DFT (r2SCAN) predicts that the (010) surface of ScPtGa2 (Cmcm) (ending in Pt over 2 Ga) has an average surface stress (f$_{xx}$ + f$_{yy}$)/2 (positive in tension) of 1.8 N/m.
hybrid DFT (HSE06) gives a chlorine atom occupying an oxygen lattice site (Cl$_{O}$) in monoclinic zirconium(IV) oxide (P2$_1$/c) (remark: the host may rearrange around Cl_O(+3)) a M$_{tot}$ (q = +3) of 0 μ_B.
DFT (r2SCAN) predicts that BiMg$_2$O$_6$P (Cmcm) has a cell volume per atom of 12 Å³ per atom. Experimentally, BiMg2O6P (Pnma) has a volume of 12.25 Å³/atom (diffraction).
r2SCAN with HSE06 band edges predicts that a zinc vacancy (V$_{Zn}$) in smithsonite (zinc(II) carbonate) (at the allowed chemical potentials that minimize its formation energy) (remark: further charges may be stable) has an E$_{form}$ at the VBM (q = -1) of 4.85 eV and an E$_{form}$ at the VBM (q = -2) of 6.46 eV.
DFT (r2SCAN) gives the (01$\bar{1}$) surface plane of CuRb$_4$Si$_2$O$_7$ (P$\bar{1}$) (outermost layer O, subsurface Rb) a γ$_{surf}$ of 0.3 J/m2.
r2SCAN with HSE06 band edges predicts that a europium atom occupying a magnesium lattice site (Eu$_{Mg}$) in magnesium thioaluminate (MgAl$_2$S$_4$) (Pnma) has an E(+1/0) - E$_{VBM}$ of 1.58 eV and an E$_{CBM}$ - E(+1/0) of 2.48 eV.
r2SCAN with HSE06 band edges gives a hydrogen interstitial (H$_{i}$) in SrLi$_4$P$_2$ (R$\bar{3}$m) (at the allowed chemical potentials that minimize its formation energy) an E$_{form}$ at the VBM (q = +1) of 0.43 eV, an E$_{form}$ at the VBM (q = 0) of 1.79 eV and an E$_{form}$ at the VBM (q = -1) of 2.17 eV.
r2SCAN with HSE06 band edges gives a magnesium antisite on the germanium site (Mg$_{Ge}$) in olivine-type Mg$_2$GeSe$_4$ (at the allowed chemical potentials that minimize its formation energy) (remark: further charges may be stable) an energy of defect formation with the Fermi level at the gap centre of 1.54 eV.
r2SCAN with HSE06 band edges predicts that interstitial H in IrSiS (P21/c) (remark: further charges may be stable) has an E(+1/-1) - E$_{VBM}$ of 1.34 eV and an E$_{CBM}$ - E(+1/-1) of 0.47 eV.
DFT (r2SCAN) predicts that the (001) surface plane of Ru$_2$PrP$_2$ (I4/mmm) (outermost layer half a plane of Pr, subsurface P) has a γ$_{surf}$ of 1.1 J/m2.
r2SCAN+rVV10 with HSE06 band edges predicts that Se vacancy in HgGa4As4Se (R3m) has an E(0/-1) - E$_{VBM}$ of 0.74 eV, an E$_{CBM}$ - E(0/-1) of 0.25 eV, an E(-1/-2) - E$_{VBM}$ of 0.87 eV and an E$_{CBM}$ - E(-1/-2) of 0.12 eV.
hybrid DFT (HSE06) predicts that the (001) surface plane of dioxomolybdenum(VI) nitrate (MoO$_2$(NO$_3$)$_2$) (P2$_1$/c) (outermost layer O, subsurface N, from the bulk band edges) has an ionisation energy of 9.4 eV.
DFT (r2SCAN) gives a neutral phosphorus vacancy (V$_{P}$) in xenotime yttrium(III) phosphate (P-rich conditions) a formation energy E$_f$ of 14.0 eV.
DFT (r2SCAN) predicts that the (10$\bar{1}$1) surface plane of VIn$_3$O$_6$ (R$\bar{3}$) (outermost layer half a plane of O, subsurface O and In) has a workfunction of 4.7 eV.
DFT (r2SCAN) predicts that a dilute Pd solute in Ti7TaN8 (Fm-3m) (remark: it replaces Ta) has a solution enthalpy at the solid solubility limit of 2.98 eV and a volume change of the host lattice of 2.5 Å³ per solute atom.
DFT (r2SCAN) gives an oxygen divacancy (V$_{O}$–V$_{O}$) in tetragonal rutile tin(IV) oxide (remark: v_O–v_O(+4) may not be converged) a relative energy of the most stable configuration found at 4.12 Å separation (q = +4, closest pair set to zero) of 0.86 eV, a relative energy of the most stable configuration found at 4.13 Å separation (q = +4, closest pair set to zero) of 1.10 eV, a relative energy of the most stable configuration found at 4.71 Å separation (q = +4, closest pair set to zero) of 0.09 eV and a relative energy of the most stable configuration found at 4.76 Å separation (q = +4, closest pair set to zero) of -0.04 eV.